Calculated properties

NbI5 (P-1) was studied in DFT-LDA, where its unit cell dimension a equals 6.818 angstrom, its lattice parameter b equals 7.351 angstrom, its lattice parameter c equals 9.994 angstrom, its α equals 108.80 °, its β equals 90.80 ° and its lattice angle γ equals 116.64 °. Experimentally, it has a = 7.591, b = 10.322, c = 6.977 Å (X-ray diffraction, on the paper's own axes).
LBO (LiB3O5) (Pna2_1) (with r2SCAN cell and atomic positions) was studied in QSGW, where its calculated band gap E_g equals 11.60 eV. In the lab, it shows a band gap of 7.78 eV (298 K, direct).